When Ca4RuO6 (space group R-3c) is calculated with HSE, the magnetic moment per atom is 0.18 μB per atom.
We ran GGA-PBEsol on the (101) face of MgZr₃Co₂ (space group P4/mmm) (thickness t = 5.9 Å) and found that its magnetic moment per atom is 0.00 μB per atom.
When Ga-site Pb in Ga₆Ge₅ (space group R3̄c) (1 out of 36) is calculated with GGA-PBEsol (remark: doubtful), the substitutional energy is 0.97 eV.
When Ti3GaN2 (space group P63/mmc) is calculated with r²SCAN, the cell parameter a is 2.999 Å and the c lattice constant is 18.11 Å.
We ran GGA-PBEsol on Cr8Co (space group I4/mmm) and found that its magnetic moment per atom is 0.24 μB per atom.
When a neutral vacant In site (site 1 of 4) in In₄Al₃As₆Sb (space group Cm) (vs. pure elements, 42 atoms/cell) is calculated with SevenNet-l3i5+D3(BJ) (machine-learned potential), the E_f is 1.86 eV.
When Sn₃Ge₂ (space group Imma) is calculated with optB86b-vdW, the D(E) averaged from about 0.4 eV below to about 0.4 eV above E_F is 0.143 states/eV per atom.
We ran DFT-LDA on Ga4Se3S (space group Cm) and found that its mixing energy relative to GaSe and GaS in the R3m structure is 5.778 meV atom⁻¹.
When La₂Sb (space group P4/nmm) is calculated with BLYP (remark: doubtful: it includes the strain energy of another functional's geometry), the enthalpy of formation is -0.82 eV per atom. Experimentally, La2Sb (I4/mmm) has a formation enthalpy of -293.8 kJ/mol, or -1.015 eV/atom (300 K, direct-reaction isoperibol calorimetry).
We ran rVV10 on a neutral vacant Se site (site 3 of 4) in Ta₃ReSe₈ (space group Imm2) (24-site supercell) (remark: doubtful: the average over energy may be far from the value at the Fermi level itself, and can even change the other way) and found that its D(E) averaged from about 0.4 eV below to about 0.4 eV above E_F is 0.253 states/eV per atom.
We ran HSE on the (100) face of CaMgTaN₃ (space group P2₁/m) (thickness t = 11.5 Å) and found that its IP is 2.96 eV.
We ran r²SCAN on the (001) surface of CeSb (space group Fm-3m) (15.7 Å film) and found that its D(E) averaged from about 0.2 eV below to about 0.2 eV above E_F is 1.003 states/eV per atom and its highest spin moment of any atom is 0.997 Bohr magnetons.
When Hf₈SbAs₃ (space group Amm2) is calculated with r²SCAN, the ρ is 12.47 g/cm3, the ⟨d_NN⟩ is 2.776 Å, the cell parameter a is 5.596 Å, the b-axis lattice constant is 5.596 Å, the c lattice constant is 15.09 Å and the mean bond length at the As site for 9-fold coordination is 2.848 Å.
When a neutral vacant P site in BPSe₄ (space group I4̄) (30-site supercell) is calculated with DFT-LDA (remark: doubtful: the moment doesn't fit the electron count, so bands are partly filled on this k-mesh), the computed widest gap in the density of states around E_F is 1.252 eV and the computed ε(lowest unoccupied) − ε(highest occupied) is 0.000 eV.
We ran r²SCAN+D4 on a neutral Ga vacancy (site 1 of 3) in Ga3AlP2As2 (space group Pm) (32-atom cell) (remark: doubtful: the moment doesn't fit the electron count, so bands are partly filled on this k-mesh) and found that its net spin magnetisation per cell is 1.889 Bohr magnetons and its highest spin moment of any atom is 0.292 Bohr magnetons.
We ran r²SCAN+SOC on Pt₅S₄ (space group P2₁/c) and found that its D(E) averaged from about 0.4 eV below to about 0.4 eV above E_F is 0.289 states/eV per atom.
When ScPd₅Ge₂ (space group Immm) is calculated with r²SCAN, the cell parameter a is 3.645 Å, the b-axis lattice constant is 7.244 Å, the c lattice constant is 9.980 Å, the ρ is 9.102 g/cm3, the ⟨d_NN⟩ is 2.494 Å and the mean bond length at the Sc site for 12-fold coordination is 3.119 Å.
When a neutral Ga-on-As antisite in CuPt-ordered Ga₂PAs (space group R3m) (vs. pure elements, 28 atoms/cell) is calculated with PET-OMat-S (machine-learned potential), the E_f is 2.04 eV.
We ran GGA-PBEsol on the (112̄0) face of Ag₂Cu₄Al (space group R3m) (thickness t = 4.1 Å) and found that its D(E) averaged from about 0.2 eV below to about 0.2 eV above E_F is 0.397 states/eV per atom.
We ran TM on the (11-20) surface of HfZr2NbN4 (space group R3m) (7.9 Å film) and found that its work function Φ is 3.39 eV.
We ran HSE on PdPb2 (space group I4/mcm) and found that its D(E) averaged from about 0.2 eV below to about 0.2 eV above E_F is 0.435 states/eV per atom.
When K3H2F (space group Immm) is calculated with PBEsol+D3(BJ), the directionally averaged hole effective mass (harmonic mean) is 1.667 m₀.
We ran r²SCAN on the (100) face of GaAl₂As₃ (space group Pmn2₁) (thickness t = 8.0 Å) and found that its E_vac − E_CBM is 4.06 eV.
When a neutral Cu-on-Al antisite in AgCuAl₆ (space group Fm3̄m) (32-site supercell) is calculated with r²SCAN (remark: doubtful), the D(E) averaged from about 0.4 eV below to about 0.4 eV above E_F is 0.346 states/eV per atom.
We ran r²SCAN on Au₃Zn (space group Pm3̄m) and found that its computed energy gap is 0.00 eV.
When the (010) face of Au₄AgSn (space group C2/m) (thickness t = 13.2 Å) is calculated with r²SCAN+SOC, the computed energy gap is 0.00 eV.
We ran GGA-PBEsol on Ni-site Ge (site 4 of 4) in MnFe₈Co₃Ni₄ (space group P4mm) (Ge doping level: 12.5%) (remark: doubtful) and found that its cell parameter a is 2.468 Å, its c lattice constant is 28.13 Å, its average distance from the dopant site to its 12 nearest neighbors is 2.520 Å and its atomic volume change ΔΩ/Ω_0 is 0.556 %.
When LaPd₂GaGe (space group P4/nmm) is calculated with r²SCAN, the D(E) averaged from about 0.2 eV below to about 0.2 eV above E_F is 0.610 states/eV per atom.
When the (001) surface of LiLaSn2 (space group Cmcm) (11.3 Å film) is calculated with r²SCAN, the D(E) averaged from about 0.2 eV below to about 0.2 eV above E_F is 0.443 states/eV per atom.
When ThNAt (space group P4/nmm) is calculated with r²SCAN+rVV10, the directionally averaged hole effective mass (harmonic mean) is 0.434 m₀.
We ran r²SCAN on a neutral vacant Sc site (site 2 of 2) in Sc₃SeS₂ (space group Immm) (30-site supercell) and found that its D(E) averaged from about 0.4 eV below to about 0.4 eV above E_F is 0.467 states/eV per atom.
When a neutral vacant Ru site in V₂Ru (space group I4/mmm) (Ru-rich limit, 27-atom supercell) is calculated with GGA-PBEsol, the E_f is 3.25 eV.